PtPd7Si4 in Pmm2, no. 25, same cell size and shape as PtNi7Si4 / DFT (PBE) / DOS near EF (about ±0.4 eV) 0.328 states/eV per atom
Cd2Hg2SeSTe2 in Pmm2, no. 25, (010)-plane biaxial strain: -2.25%, cell clamped out of plane / PET-MAD-S 1.6 (machine-learned potential) / energy relative to the unstrained structure 10.55 meV per atom / average in-plane stress (tensile positive) -2.495 GPa
Ag5CuSn2 in Pm, no. 6 / r2SCAN meta-GGA / unit-cell parameter a 5.067 Å / b-axis lattice constant 4.727 Å / length of lattice vector c 6.038 Å / density ρ 9.650 g/cc / avg. NN distance rNN 2.873 Å / lattice parameter β (conventional cell) 90.18 degrees
Hf2Ta3C5 in C2/m, no. 12, uniaxial strain ∥ [010]: -3% / DFT (PBE) / maximum first-shell Hf–neighbour separation r_max 2.316 Å / avg. transverse strain εT 0.486 %
ordered CoSi0.25Ge0.75 in R3, no. 146, +3% equibiaxial strain in (0001) / DFT-LDA / theoretical band gap 0.00 eV
In8SeSTe6 in Cmm2, no. 35, uniaxial strain ∥ [010]: -1.5% / PET-OMat-S (machine-learned potential) / mean atomic volume 32.2 Å3/atom
cubic perovskite calcium titanium oxide, under an applied pressure of 3 GPa / DFT-LDA (remark: doubtful) / hole effective mass mh* harmonically averaged over directions 1.087 mₑ
InAl3P2As2 in Pm, no. 6, +1.6% equibiaxial strain in (001) / PBE+D3(BJ) / electron band mass 0.33 mₑ
layered LiTiO2 / DFT (PBEsol) / density ρ 4.069 g/cc / avg. NN distance rNN 2.055 Å / unit-cell parameter a 2.878 Å / length of lattice vector c 14.81 Å / mean bond length between the Ti site and its 6 nearest neighbours 2.040 Å [measured: LiTiO2 (Fm-3m): density = 3.8 g/cm³ (powder, cubic, disordered Li and Ti)]
Zn4S3Te in P3m1 / Stillinger-Weber (force field) / shear modulus (VRH average) 35.89 GPa / Young's modulus (Voigt–Reuss–Hill average) 96.86 GPa / stiffness matrix element C11 188.4 GPa / stiffness matrix element C12 97.13 GPa / stiffness matrix element C13 71.65 GPa / stiffness matrix element C33 131.6 GPa
kappa-AlCo3C in Pm-3m / PET-OMat-S (machine-learned potential) / formation energy per atom -0.25 eV/atom
Zn5Sn in R32 / DFT (PBE) / density ρ 6.595 g/cc / avg. NN distance rNN 2.682 Å / unit-cell parameter a 4.624 Å / length of lattice vector c 18.18 Å / mean bond length between the Zn site and its 12 nearest neighbours 3.033 Å
NiZnTi2O6 in R3, no. 146 / WC / maximum atom-resolved spin moment 1.517 μB
SiS2-type beryllium chloride / rVV10 (remark: without LO-TO splitting) / highest Γ-point phonon frequency 665 cm^-1
ZnInAl in P4mm, no. 99 / DFT (PBE) / mean atomic volume 20.8 Å3/atom
stannite-type silver zinc tin sulfide, +1.5% equibiaxial strain in (110) / HSE06@PBE / theoretical band gap 1.16 eV
ordered In0.5Ga1.5O3 in Cm, no. 8, +4.5% equibiaxial strain in (001) / SevenNet-0 (machine-learned potential) / mean atomic volume 12.6 Å3/atom
V2CN in P4/mmm, no. 123, -2.4% equibiaxial strain in (110) / DFT (PBE) / ε⊥ (normal to the (110) plane) 1.128 %
MgAg in P3m1 / EAM (force field) / mean atomic volume 19.6 Å3/atom [measured: MgAg (Pm-3m): volume = 16.85 Å³/atom (diffraction)]
wurtzite magnesium telluride / HSE06@PBE / theoretical band gap 3.14 eV [measured: band gap = 3.49 eV (β, wurtzite, direct)]
anatase HfO2 in I41/amd / DFT (PBEsol) / mean atomic volume 13.9 Å3/atom [measured: HfO2 (P21/c): volume = 11.53 Å³/atom (diffraction)]
PtCu4 in R-3m, no. 166, +1% equibiaxial strain in (0001) / WC / mean atomic volume 12.5 Å3/atom
karrooite (magnesium dititanate), (001)-plane biaxial strain: +3%, cell clamped out of plane / PET-MAD-S 1.6 (machine-learned potential) / energy relative to the unstrained structure 25.31 meV per atom / average in-plane stress (tensile positive) 11.12 GPa
ordered Ge0.5Si2.5N4 in R-3m, no. 166, under an applied pressure of 3 GPa / HSE06@PBE / theoretical smallest valence-to-conduction band gap at the same k-point 3.687 eV
InGaAl2Sb4 in P3m1, P3m1 order with 10% unlike pairs / MACE-MPA-0 (machine-learned potential) / mean atomic volume 31.4 Å3/atom
MnRhCd2 in Fm-3m, no. 225, under an applied pressure of 4.5 GPa / DFT (PBE) / magnetic moment 0.90 μB per atom
NiAs-type nickel monosulfide, +3.6% equibiaxial strain in (0001) / r2SCAN meta-GGA / DOS near EF (about ±0.2 eV) 0.673 states/eV per atom / ⟨vF⟩ 3.458 10⁵ m/s / energy relative to the unstrained structure 24.63 meV per atom / average in-plane stress (tensile positive) 8.142 GPa
ordered W0.5Mo0.5N in Pmc2_1, no. 26, (010)-plane biaxial strain: -2.4%, cell clamped out of plane / DFT (PBEsol) (remark: doubtful) / energy relative to the unstrained structure 37.04 meV per atom
In2AlP2Sb in I-4m2, no. 119 / PW91 / shear modulus (VRH average) 28.64 GPa / Young's modulus (Voigt–Reuss–Hill average) 73.51 GPa / stiffness matrix element C11 104.5 GPa / stiffness matrix element C12 24.69 GPa / stiffness matrix element C13 42.96 GPa
WSeTe in P-6m2, no. 187, +1.5% equibiaxial strain in (0001) / MACE-MPA-0+D3(BJ) (machine-learned potential) / energy relative to the unstrained structure 5.397 meV per atom / average in-plane stress (tensile positive) 2.612 GPa
GeO in Cmce / rev-vdW-DF2 / formation energy per atom -1.16 eV/atom [measured: GeO (phase not stated): formation enthalpy = -250 kJ/mol (298 K)]
ordered MoS0.5Se1.5, two-dimensional (2D) nanosheet, uniaxial Δa/a0 = +1.5%, with a the shortest lattice vector / DFT (PBE) (remark: doubtful) / ionization potential (IP) 5.32 eV